First-principles data

| Formula | Symmetry | System | observed | Method | Remark | Result |
|---|---|---|---|---|---|---|
| Al2AsP(11-20) surface | P3m1 | 11.9 Å film | - | LAK | - | electron affinity χ 3.62 eV |
| SiGe2S6 | C2 | - | - | DFT (PBEsol) | - | volume per atom 22.0 Å³ per atom |
| beta-AuSe(010) surface | - | 5.6 Å film | - | DFT (PBE) | doubtful: it includes the strain energy of another functional's geometry | surface energy γ 0.84 J m⁻² |
| LuVSe4 (lutetium vanadium selenide) | I41/amd | - | - | SevenNet-0 (machine-learned potential) | - | volume per atom 27.2 Å³ per atom |
| GaAl4Sb5 (gallium aluminum antimonide) | R3m | (11-20) face, 6.5 Å film | - | BLYP+D3 | - | IP 4.45 eV |
| CdZnO2 (cadmium zinc oxide) | P3m1 | neutral Cd monovacancy (V_{Cd}), 36-atom cell | - | DFT (PBE) | - | computed largest spacing between adjacent energy levels near the Fermi level 0.208 eV; computed highest occupied to lowest unoccupied eigenvalue gap 0.000 eV |
| MoSeTe | P63mc | freestanding sheet, 1 layer | - | r2SCAN meta-GGA | doubtful | electron affinity χ 4.19 eV |
| SnO2 (tin oxide) | P3121 | (0001) face, 12.8 Å film | - | DFT (PBE) | - | average nearest-neighbor distance 1.979 Å; distance between the top and bottom atomic planes of the slab 9.824 Å; shortest interatomic distance d_min 1.942 Å |
| MnP-type NiSi | Pnma | - | - | r2SCAN meta-GGA | - | near-Fermi-level density of states (DOS, window half-width ≈ 0.2 eV) 0.273 states/eV per atom |
| Mg4ZnO5 (magnesium zinc oxide) | Immm | - | - | DFT (PBE) | - | E_f -2.45 eV per atom |
| TaMo3S8 (tantalum molybdenum sulfide) | P-6m2 | - | - | DFT-LDA | - | near-Fermi-level density of states (DOS, window half-width ≈ 0.4 eV) 0.174 states/eV per atom |
| InGa4As2P3 | P1 | - | - | DFT (PBE) | doubtful: it includes the strain energy of another functional's geometry | enthalpy of mixing ΔH_mix from the I-4 end members InGa4As5 and InGa4P5 2.858 meV/atom |
| γ-GaSe | R3m | neutral H at an interstitial site (H_{i}), 28-atom cell, Ga-rich | - | PBE+D3 | doubtful: it includes the strain energy of another functional's geometry | E_f 1.56 eV |
| GaAlO3 (gallium aluminum oxide) | R3c | (11-20) face, 9.9 Å film | - | DFT (PBE) | - | electron affinity χ 4.93 eV |
| MgRuN2 | R3m | - | - | SevenNet-l3i5 (machine-learned potential) | - | stiffness matrix element C44 14.50 GPa; polycrystalline Poisson's ratio ν (Hill average) 0.424; polycrystalline longitudinal elastic wave velocity vl 5.834 km s⁻¹; S-wave velocity of the polycrystalline material 2.114 km s⁻¹; Debye temperature derived from elastic moduli 306.4 K |
| Ti3NbN4 | R-3m | W substituting for Nb, 1 in 4 | - | DFT-LDA | - | near-Fermi-level density of states (DOS, window half-width ≈ 0.4 eV) 0.409 states/eV per atom |
| Cd2SSe | P3m1 | - | - | PBE+D3(BJ) | doubtful: it includes the strain energy of another functional's geometry | E_f -0.60 eV per atom |
| RuCoSi4 | C2/m | (110) surface, 10.7 Å film | - | DFT (PBEsol) | - | average nearest-neighbor distance 2.293 Å; distance between the top and bottom atomic planes of the slab 9.818 Å; shortest interatomic distance d_min 2.188 Å |
| CdZn4S4Se | R3m | - | - | Stillinger-Weber (force field) | - | Voigt–Reuss–Hill shear modulus 33.85 GPa; Young's modulus (Voigt–Reuss–Hill average) 89.11 GPa; stiffness matrix element C11 127.6 GPa; stiffness matrix element C12 55.89 GPa; stiffness matrix element C13 56.01 GPa; stiffness matrix element C33 137.4 GPa |
| alpha-Ge3N4 | - | C on the N site (C_{N}) (site 1 of 4), 1 in 16 | - | HSE06@PBE | doubtful | computed largest spacing between adjacent energy levels near the Fermi level 2.138 eV |
| Pb3Se2Te(010) surface | P21/m | 4.4 Å film | - | DFT (PBEsol) | - | electron affinity χ 3.44 eV |
| InN (indium nitride) | - | (10-10) slab, about 12 Å thick, with B for the outermost In | - | DFT (PBEsol) | - | average nearest-neighbor distance 1.934 Å; geometric thickness (center to center of the outermost atoms) 9.130 Å; nearest-neighbour separation between a substitutional atom and the host film 1.364 Å |
| InGaAlSb3 (indium gallium aluminum antimonide) | Imm2 | (100) face, 11.1 Å film | - | HSE06@PBE | - | computed smallest direct gap 1.134 eV |
| YTe3 (yttrium telluride) | Cmcm | freestanding sheet, 1 layer | - | vdW-DF-cx | - | workfunction 4.97 eV |
| intermetallic Al3FeCo2Ni2 | I4mm | - | - | DFT (PBEsol) | - | computed band gap 0.00 eV |
| SnBiSbSe4 | - | Ge on the Bi site (Ge_{Bi}) in a sheet, 1 in 4 | - | DFT (PBEsol) | doubtful | workfunction 5.38 eV |
| intermetallic MoAl5 | R-3c | Ga on the Al site (Ga_{Al}) (next to 9 Al and 3 Mo), 3.33% Ga | - | r2SCAN meta-GGA | - | unit-cell edge length a 4.907 Å; c lattice constant 26.18 Å; mean distance between the dopant and its 12 nearest neighbours 2.786 Å; atomic volume change ΔΩ/Ω0 0.018 % |
| W4S3Se4Te | Cm | - | - | MACE-MPA-0 (machine-learned potential) | doubtful: it includes the strain energy of another functional's geometry | E_f -0.57 eV per atom |
| Cs4CdAsP(11-20) surface | R3m | 12.4 Å film | - | DFT (PBEsol) | - | IP 2.32 eV |
| Na2LiSc3S6 | P2/m | Zr substituting for Sc (site 1 of 2), 1 in 6 | - | HSE06 hybrid DFT | doubtful | net spin magnetization integrated over the cell 0.000 μB; maximum site-projected spin moment 0.000 μB |
| YAgGe | P31m | Ga substituting for Ge (next to 3 Ag and 6 Y), 1 in 9 | - | r2SCAN meta-GGA | doubtful: it includes the strain energy of another functional's geometry | substitutional energy 0.65 eV |
| bilayer iridate Sr3Ir2O7 | Ccce | - | a = 5.511, b = 5.512, c = 20.883 Å (orthorhombic Ruddlesden-Popper n=2, Bbeb, single crystal, 295 K, Bbeb setting, synchrotron single-crystal x-ray diffraction, on the paper's own axes) | r2SCAN meta-GGA | - | unit-cell edge length a 5.504 Å; unit cell dimension b 20.95 Å; c lattice constant 5.504 Å |